Simulation summary

r2SCAN+rVV10 run on Ag₃Cu₃Sn₂ [P6̄m2] (remark: doubtful: it includes the strain energy of another functional's geometry) finished: ΔEf = 0.1 eV per atom
PET-MAD-S 1.6 (machine-learned potential) run on La₂Ag₄PbGa [R3̄m] finished: ΔEf = -0.3 eV per atom
PET-MAD-S 1.6 (machine-learned potential) run on In₃AlSb₂As₂ [R3m] finished: ΔEf = -0.3 eV per atom
r2SCAN+rVV10 run on ZrSi₃C₂Ge₂ [P3m1] (remark: doubtful: it includes the strain energy of another functional's geometry) finished: ΔEf = 0.1 eV per atom
optB88-vdW run on TaW₂ReSe₈ [Pmm2] (remark: doubtful: it includes the strain energy of another functional's geometry) finished: ΔEf = -0.5 eV per atom
LDA run on Pb₂HfNbO₆ [P4/mmm] (remark: doubtful: it includes the strain energy of another functional's geometry) finished: ΔEf = -2.6 eV per atom
LAK run on PbSrSn2O6 [P-6m2] finished: ΔEf = -1.8 eV per atom
PBEsol run on CdZrO₂Se [P4/mmm] finished: ΔEf = -1.8 eV per atom
LDA run on L10 AuCu [P4/mmm] (remark: doubtful: it includes the strain energy of another functional's geometry) finished: ΔEf = 0.0 eV per atom; vs observed: formation enthalpy -18 kJ/mol (at 320 K, by liquid tin solution calorimetry)
PBE run on BaLaSn₂O₆ [R32] finished: ΔEf = -2.2 eV per atom
PBEsol run on Ga₅P₃As₂ [R3m] finished: ΔEf = -0.4 eV per atom
PBE run on Ge₃SiO₈ [P2/m] (remark: doubtful: it includes the strain energy of another functional's geometry) finished: ΔEf = -1.7 eV per atom
PET-MAD-S 1.6 (machine-learned potential) run on In3Al2PSb4 [R3m] finished: ΔEf = -0.2 eV per atom
PBE run on SrNi₂Ga₉ [P6/mmm] finished: ΔEf = -0.3 eV per atom
PBE+U run on K2MnNiF8 [P21/c] finished: ΔEf = -2.7 eV per atom
PBE run on Ba₄BiSb [Cmmm] finished: ΔEf = -0.8 eV per atom
r2SCAN run on Li₄OI₂ [I4/mmm] (remark: doubtful: it includes the strain energy of another functional's geometry) finished: ΔEf = -1.7 eV per atom
LAK run on B5P3As2 [Imm2] (remark: doubtful: it includes the strain energy of another functional's geometry) finished: ΔEf = -0.3 eV per atom
LDA run on GeBi₂Sb₂Te₇ [P3m1] finished: ΔEf = -0.2 eV per atom
RPBE run on CoFe [Fd3̄m] (remark: doubtful: it includes the strain energy of another functional's geometry) finished: ΔEf = 0.1 eV per atom
PET-MAD-S 1.6 (machine-learned potential) run on ScCu₄Al₈ [I4/mmm] finished: ΔEf = -0.3 eV per atom
PET-OMAD-S (machine-learned potential) run on CaCdZn₁₀ [P6/mmm] finished: ΔEf = -0.1 eV per atom
PBEsol run on KAlHf₂O₆ [P4/mmm] finished: ΔEf = -2.5 eV per atom
revTPSS run on ReSeS [P3̄m1] (remark: doubtful: it includes the strain energy of another functional's geometry) finished: ΔEf = -0.1 eV per atom